With DFT (PBEsol), we obtain for ilmenite-type LiNbO3 (space group R-3) a cell parameter a of 5.195 Å, a c-axis lattice parameter of 14.17 Å, a mass density of 4.447 g/cc, a mean nearest-neighbour distance of 1.937 Å and a minimum nearest-neighbour distance of 1.887 Å. When it is measured, a = 5.212, c = 14.356 Å (powder, Powder X-ray Rietveld refinement). When LiNbO3 (R3c) is measured, the density is 4700 kg/m³ (single crystal, trigonal 3m).